Calculated properties

α-PbO2-type germanium(IV) oxide (space group Pbcn, #60), Ni_Ge defect, 1/8 substitution
functional: DFT-HSE06
remark: doubtful
computed width of the largest electronic gap close to EF: 2.599 eV
measured: undoped GeO2 (rutile, P42/mnm): band gap 4.68 eV (10 K, optical absorption)

In3GaAl4N8 (space group P3m1), neutral Al vacancy (site 2 of 4), 48-atom cell, from the pure elements
functional: OFR2
remark: doubtful: it includes the strain energy of another functional's geometry
defect formation enthalpy ΔHf: 8.19 eV

ZnIn2GeO6 (space group R3, #146), Mg_In defect (site 1 of 2), 1/8 substitution
functional: DFT-PBEsol
computed width of the largest electronic gap close to EF: 1.657 eV
computed E_LUMO − E_HOMO: 0.000 eV

A15 V3Ir, W_Ir defect, 1/8 substitution
functional: r²SCAN+SOC
remark: doubtful: it includes the strain energy of another functional's geometry
energy of substitution: 2.13 eV

La2Sc (space group R32), (10-10) surface, 7.1 Å film
functional: DFT-HSE06
computed band gap: 0.00 eV

LaAu3Ge (010) (space group Cm, #8), 6.5 Å thick
functional: DFT-PBEsol
DOS near EF (about ±0.2 eV): 0.529 states/eV per atom

YScTe4 (space group C2/c, #15)
functional: DFT-r2SCAN
enthalpy of formation: -1.25 eV per atom

Hf9Se2S16 (space group R3m, #160), far configuration
functional: SCAN+rVV10
computed width of the largest electronic gap close to EF: 1.338 eV
computed E_LUMO − E_HOMO: 1.338 eV

HfZr6In (space group P-6m2, #187)
functional: r²SCAN-L
enthalpy of formation: -0.10 eV per atom

dizirconium carbide, (001)-oriented slab, thickness ~9 Å, Hf replacing the outermost Zr atoms
functional: vdW-DF3-opt1
computed band gap: 0.00 eV

β-Mn-type Mo3Al2C
functional: rMS-RPBEl
remark: doubtful: it includes the strain energy of another functional's geometry
enthalpy of formation: -0.17 eV per atom

MgAu2Ga (10-10) (space group P6_3/mmc, #194), 11.4 Å thick
functional: r²SCAN+SOC
work function: 4.22 eV

ScIn2AlN4 (space group Amm2), Ti substituting for Sc, 1 in 4
functional: DFT-r2SCAN
a: 3.389 Å
b-axis lattice constant: 6.819 Å
c-axis lattice parameter: 9.558 Å
average distance from the dopant site to its 4 nearest neighbors: 1.940 Å
volumetric strain based on volume per atom: -0.523 %

La6GeTe5 (space group C2/m, #12), Se_Te defect (site 3 of 3), 1/15 substitution
functional: DFT-HSE06
DOS near EF (about ±0.4 eV): 0.422 states/eV per atom

ordered Ba0.125Ca0.875Pb2 (space group Pm, #6)
functional: DFT-r2SCAN
average nearest-neighbor distance around Ba (CN = 9): 3.575 Å
average nearest-neighbor distance around Ca (CN = 9): 3.464 Å

Hf2TaSn2Se10 (space group C2/m, #12), atomically thin sheet, number of layers: 1
functional: MACE-MPA-0 (machine-learned potential)
remark: doubtful: it includes the strain energy of another functional's geometry
enthalpy of formation: -0.82 eV per atom

Sc2MnNi2 (space group C2/m), Fe substituting for Ni, 1 in 12
functional: DFT-r2SCAN
remark: doubtful
energy of substitution: 1.06 eV

V5Au (100) (space group Cmmm, #65), 4.4 Å thick
functional: DFT-HSE06
computed band gap: 0.00 eV

NbFeSe2 (space group P2_1/c, #14)
functional: r²SCAN+D3(BJ)
DOS near EF (about ±0.4 eV): 0.369 states/eV per atom
spin polarization around the Fermi energy: -14.24 %
maximum site-projected spin moment: 2.568 Bohr magnetons

Rh2O3(II)-type aluminum(III) oxide, In_Al defect, 1/16 substitution
functional: DFT (LDA)
computed width of the largest electronic gap close to EF: 4.744 eV
computed E_LUMO − E_HOMO: 4.744 eV
measured: undoped Al2O3 (α (sapphire), R-3c): band gap 8.8 eV

CsHg2GaSe4, (001)-oriented slab, ~9 Å thick, indexed on the ordered crystal's axes, outermost Hg replaced by Cu
functional: DFT-PBEsol
electron affinity (EA): 5.43 eV

EuHgPb (space group P6_3mc, #186)
functional: DFT-PBEsol
a: 4.976 Å
c-axis lattice parameter: 7.777 Å
mass per unit volume: 11.15 g/cm³
average nearest-neighbor distance: 3.053 Å
shortest interatomic distance: 2.962 Å

melilite-type Ba2MgGe2O7, B_Ge defect, 1/4 substitution
functional: DFT-r2SCAN
M_tot per cell: 1 Bohr magnetons
maximum site-projected spin moment: 0.528 Bohr magnetons

CdZn3Se2Te2 (11-20) (space group P3m1, #156), 4.2 Å thick
functional: r²SCAN+D3(BJ)-ATM
VBM depth below vacuum: 6.04 eV

HfPd3 (space group Pm-3m, #221), Pd_Hf^{0} defect, supercell of 32 atoms, under hafnium-rich conditions
functional: DFT-r2SCAN
defect formation enthalpy ΔHf: 3.52 eV

RhTeBr (space group C2/m), sheet, 3 layers
functional: rVV10
energy of cleavage: 0.44 J/m^2

Cd2HgZn2S5 (space group Cm, #8)
functional: DFT-PBEsol
mh* (harmonic average over directions): 0.264 mₑ
modulus of rigidity (Hill average): 22.41 GPa
isotropic Young's modulus in the Voigt–Reuss–Hill (VRH) scheme: 60.50 GPa
VRH Poisson's ratio: 0.350
longitudinal acoustic velocity (polycrystalline average): 4.277 km s⁻¹

ordered Mn2Ga0.5Al2.5 (100) (space group C2/m, #12), 5.9 Å thick
functional: DFT-r2SCAN
computed band gap: 0.00 eV

PtNiGe2 (space group P21/m), Au substituting for Pt, 25% Au
functional: MS-PBEl
DOS near EF (about ±0.4 eV): 0.361 states/eV per atom

Ni5As (space group C2/m, #12), Sb_As defect, 1/6 substitution
functional: PET-OMat-S (machine-learned potential)
energy of substitution: 0.56 eV

Cs2PdS2 (space group Immm, #71)
functional: DFT-HSE06
computed minimum direct band gap: 2.620 eV
mh* (harmonic average over directions): 1.240 mₑ

Ti4Fe2As3, (010)-oriented slab, ~11 Å slab cut parallel to {10-10} of the hexagonal parent structure, with Zr occupying the outermost Ti sites
functional: DFT-PBEsol
average nearest-neighbor distance: 2.477 Å
height difference Δz between the highest and lowest atoms: 10.21 Å
substituent–host nearest-neighbor distance in the film: 2.776 Å